Computed values

According to DFT-r2SCAN, Bi1 In5 Se4 (Immm) has a compression modulus of 52 GPa.
At the r2SCAN+D3(BJ) level, C$_{10}$H$_8$Cl$_2$F$_2$N$_2$Pt (P-1) shows an a-axis length of 6.808 angstrom, a lattice parameter b of 7.004 angstrom, a lattice constant c of 7.534 angstrom, a D$_{calc}$ of 2.644 g/cm³, an average nearest-neighbor distance ⟨d$_{NN}$⟩ of 1.278 angstrom and a shortest Pt–X distance (X in the first shell) of 2.011 angstrom. As measured, it has a = 6.956, b = 7.019, c = 7.63 Å (150 K, diffraction structure determination, on the paper's own axes).
At the DFT-PBEsol level, Hg5 Mg1 Se1 Te5 (P3m1) shows a ΔE$_f$ of -0.27 eV atom⁻¹.
At the DFT-r2SCAN level, As2 Cr3 O2 Sr2 (I4/mmm) (FM state) shows a net magnetization of 1.00 Bohr magnetons per atom.
At the DFT-HSE06 level, Ba4 S10 Zr3 (I4/mmm) (ε_[110] = +3%, uniaxial) shows an a-axis length of 5.056 angstrom, a lattice constant c of 35.43 angstrom, a D$_{calc}$ of 4.197 g/cm³, an average nearest-neighbor distance ⟨d$_{NN}$⟩ of 2.690 angstrom, a shortest S–X distance (X in the first shell) of 2.474 angstrom and a maximum first-shell S–neighbour separation r$_{max}$ of 2.577 angstrom.
At the r2SCAN+D3(BJ) level, SiO2 (P21) shows a m$_e$* of 0.54 m_e. Experimentally, SiO2 (amorphous) has an electron mass of 0.5 m_e (film, tunnelling effective mass, thermally grown thin oxide, Fowler-Nordheim tunnelling).
At the TASK level, C$_8$H$_4$N$_2$ (P2$_1$/c) (remark: doubtful) shows a m$_e$* of 3.10 m_e.
At the HSE06+D3 level, C6H16Al2Cl4N2 (P-1) (+0.5% uniaxial strain along [010]) shows a theoretical minimum direct band gap of 7.240 eV.